cuprite Cu2O
functional: r²SCAN
volume per atom: 13 Å³ per atom
experiment: volume 12.96 Å³/atom (diffraction)

Mo2CrN3 (R32)
functional: GGA-PBEsol
volume per atom: 9 Å³ per atom

TaVS5 (P2_1/m)
functional: optB86b-vdW
volume per atom: 26 Å³ per atom

lonsdaleite (C), (0001) plane strained biaxially by +1%
functional: SCC-DFTB (tight binding)
volume per atom: 6 Å³ per atom
experiment: unstrained C (P63/mmc): volume 5.56 Å³/atom (diffraction)

Hg3S2Se (P3m1)
functional: r²SCAN
volume per atom: 27 Å³ per atom

MgAl2ZrO6 (R32)
functional: MACE-MPA-0+D3(BJ) (machine-learned potential)
volume per atom: 9 Å³ per atom

EuGe2-type CaSi2 (P-3m1)
functional: WC
volume per atom: 21 Å³ per atom
experiment: volume 22.25 Å³/atom (diffraction)

Cs4AsF (R-3m)
functional: PBE+D3(BJ)
volume per atom: 42 Å³ per atom

Pb3S2Se (P-3m1)
functional: LDA
volume per atom: 25 Å³ per atom

Sn7Si5 (P3m1)
functional: GFN1-xTB (tight binding)
volume per atom: 29 Å³ per atom

ordered WSe1.75Te0.25 (P3m1)
functional: PBE+D3(BJ)
volume per atom: 20 Å³ per atom

InGaAl2Se6 (R3), +1.2% biaxial strain in the (0001) plane
functional: PET-OMat-S (machine-learned potential)
volume per atom: 23 Å³ per atom

SbF3 (Fm-3m)
functional: PET-MAD-S 1.6 (machine-learned potential)
volume per atom: 11 Å³ per atom
experiment: SbF3 (Ama2): volume 16.76 Å³/atom (diffraction)

RuRh (C2/m)
functional: PET-OMat-S (machine-learned potential)
volume per atom: 14 Å³ per atom

CuSn4AuBi4 (C2), (001) plane strained biaxially by +0.8%
functional: SevenNet-0 (machine-learned potential)
volume per atom: 28 Å³ per atom

BaPbSn2O6 (Amm2), (001) plane strained biaxially by +1.6%
functional: rev-vdW-DF2
volume per atom: 15 Å³ per atom